Formula & Space group & Case & experiment & Functional & Result \\
\hline
CuNa2P & Cmcm & - & a = 8.67, b = 6.98, c = 5.3 Å (on the paper's own axes) & DFT (PBEsol) & a 8.630 Å; cell parameter along the b axis 6.881 Å; length of lattice vector c 5.184 Å; ρ 3.031 g/cm^3; mean NN distance 2.575 Å; minimum first-shell distance around Na 2.932 Å \\
Pb2Mn2Cs2O7 & P-3m1 & - & - & PBE+U & a 6.066 Å; length of lattice vector c 8.784 Å \\
Ga8Fe4Sm & I4/mmm & - & - & DFT (PBE) & a 8.771 Å; length of lattice vector c 5.070 Å \\
AlScN2 & P4/mmm & (110) biaxial strain, ε = +0.8% & - & DFT (PBEsol) & a 3.042 Å; length of lattice vector c 4.350 Å; ρ 4.125 g/cm^3; mean NN distance 2.137 Å; minimum first-shell distance around Sc 2.137 Å; largest Sc–ligand distance in the first coordination shell 2.175 Å \\
PtTiSi2 & Pmmm & -3.6% uniaxial strain parallel to [010] & - & DFT (PBEsol) & a 3.517 Å; cell parameter along the b axis 3.706 Å; length of lattice vector c 4.287 Å; ρ 8.890 g/cm^3; mean NN distance 2.555 Å; minimum first-shell distance around Si 2.555 Å \\
NdMo3Fe9 & Imm2 & - & - & DFT (PBE) & a 4.769 Å; cell parameter along the b axis 8.647 Å; length of lattice vector c 8.665 Å \\
MoW4N5 & Cm & - & - & DFT (PBE) & a 12.61 Å; cell parameter along the b axis 2.871 Å; length of lattice vector c 5.765 Å; ρ 14.46 g/cm^3; mean NN distance 2.178 Å; cell angle beta (conventional cell) 97.11 ° \\
MnRb5Ge8 & R-3m & - & - & DFT (PBE) & a 6.884 Å; length of lattice vector c 34.41 Å \\
4H-SiC & - & (11-20) biaxial strain, ε = +2% & unstrained SiC (4H, P63mc): a = 3.08 Å (may contain about 1 at% Al, X-ray diffraction), density 3.21 g/cm³ & DFT (PBEsol) & a 3.121 Å; length of lattice vector c 10.28 Å; ρ 3.110 g/cm^3; mean NN distance 1.898 Å; minimum first-shell distance around Si 1.897 Å; largest Si–ligand distance in the first coordination shell 1.928 Å \\
Bi & I41/amd & - & Bi (rhombohedral, R-3m): density 9.78 g/cm³ (293 K) & DFT-LDA & a 6.202 Å; length of lattice vector c 3.297 Å; ρ 10.95 g/cm^3; mean NN distance 3.209 Å \\
InNbScC & P-6m2 & - & - & DFT (PBEsol) & a 3.202 Å; length of lattice vector c 14.71 Å; ρ 6.731 g/cm^3; mean NN distance 2.418 Å \\
InAl3 & Pm-3m & (111) biaxial strain, ε = -0.75% & - & DFT (PBE) & a 4.242 Å; ρ 4.259 g/cm^3; mean NN distance 2.984 Å; minimum first-shell distance around In 2.984 Å; largest In–ligand distance in the first coordination shell 3.015 Å; out-of-plane strain ε_⊥ for the (111) orientation 0.783 % \\
NiK2C2O6 & Fdd2 & - & - & PBE+U & a 11.72 Å; cell parameter along the b axis 17.26 Å; length of lattice vector c 6.787 Å \\
NiCo3RuSi10 & Cm & - & - & DFT (r2SCAN) & a 12.62 Å; cell parameter along the b axis 3.767 Å; length of lattice vector c 9.359 Å; ρ 5.244 g/cm^3; mean NN distance 2.304 Å; cell angle beta (conventional cell) 118.5 ° \\
GaInPSb & Pm & - & - & DFT (PBEsol) & a 6.003 Å; cell parameter along the b axis 4.218 Å; length of lattice vector c 8.466 Å; ρ 5.225 g/cm^3; mean NN distance 2.506 Å; cell angle beta (conventional cell) 90.07 ° \\
GeSc2SeTe3 & Imm2 & (100) biaxial strain, ε = +4.5% & - & DFT (PBE) & a 5.750 Å; cell parameter along the b axis 6.153 Å; length of lattice vector c 12.02 Å; ρ 4.876 g/cm^3; mean NN distance 2.768 Å; minimum first-shell distance around Se 2.539 Å \\